{"compound": "CuAl2-type Ta2Ni(1 0 1) slab", "system": "9.6 Å thick film", "lab value": "bulk Ta2Ni (C16, I4/mcm): band gap 0 eV (a metal, no gap)", "method": "DFT-PBE", "theoretical energy band gap [eV]": 0.00}
{"compound": "RuTi", "system": "film, in (110) orientation,, around 9 angstroms thick, outermost titanium swapped out for niobium", "method": "DFT-PBE", "theoretical energy band gap [eV]": 0.00}
{"compound": "silica", "system": "film, in (110) orientation,, around 11 angstroms thick, outermost oxygen swapped out for selenium", "method": "DFT-HSE06", "theoretical energy band gap [eV]": 3.71}
{"compound": "alpha-PbF2", "space_group": "Pnma", "system": "(010) surface, 7.7 Å film", "lab value": "bulk PbF2 (phase not stated): band gap 5.8 eV (300 K)", "method": "PW91", "theoretical energy band gap [eV]": 4.44}
{"compound": "4H-Ge", "space_group": "P63/mmc", "system": "(0001) surface, 6.6 Å film, hydrogen-capped", "method": "DFT-HSE06", "theoretical energy band gap [eV]": 1.48}
{"compound": "AlYO3", "space_group": "P3m1", "system": "(11-20) surface, 5.0 Å film", "method": "HSE06@PBE", "theoretical energy band gap [eV]": 5.05}
{"compound": "beta-silicon nitride(0001) slab", "system": "7.3 Å thick film", "lab value": "bulk Si3N4 (amorphous): band gap 5.0 eV (stoichiometric)", "method": "DFT-r2SCAN", "theoretical energy band gap [eV]": 2.39}
{"compound": "germanium phosphide", "system": "ultrathin sheet", "method": "DFT-HSE06", "theoretical energy band gap [eV]": 2.33}
{"compound": "TiTaSi4", "space_group": "No. 38", "method": "DFT (LDA)", "theoretical energy band gap [eV]": 0.00}
{"compound": "Hf2ZrTiN4Br4", "space_group": "Fmm2", "method": "r2SCANh", "theoretical energy band gap [eV]": 2.44}
{"compound": "ordered In0.5Ga0.5N(1 1 0) slab", "space_group": "No. 122", "system": "6.8 Å thick film", "lab value": "In0.5Ga0.5N (alloy, wurtzite, P63mc): band gap 1.75 eV (film, 295 K, optical absorption)", "method": "PBE0@PBE", "theoretical energy band gap [eV]": 2.26}
{"compound": "Sr2VTaO6", "space_group": "No. 123", "method": "DFT-PBEsol", "theoretical energy band gap [eV]": 0.00}